Calculated properties

D022 TaPd3 [I4/mmm] was studied in PBE+D3, where its ΔE$_{f}$ equals -0.51 eV/atom. Experiment gives TaPd3 (I4/mmm) a formation enthalpy of -144.4 kJ/mol (direct synthesis calorimetry at 1473 K).

1T-TiSe2 [P-3m1] was studied in optB86b-vdW, where its isotropic shear modulus equals 26.1 GPa, its polycrystalline Young's modulus E equals 63.8 GPa, its isotropic transverse contraction ratio equals 0.222, its elastic constant C$_{11}$ equals 113 GPa, its elastic constant C$_{12}$ equals 25.4 GPa and its elastic constant C$_{13}$ equals 16.3 GPa. As measured, TiSe2 (P-3m1) has a C11 of 120 GPa and a C12 of 42 GPa.

Within revPBE, Ni3Sn-type LaAl$_{3}$ is found to have a V/N of 22.8 Å3/atom.

Gd1 Pt1 [Pnma] was studied in DFT-r2SCAN, where its ΔE$_{f}$ equals -1.28 eV/atom. When it is measured, the formation enthalpy is -218.6 kJ/mol (powder, direct synthesis calorimetry).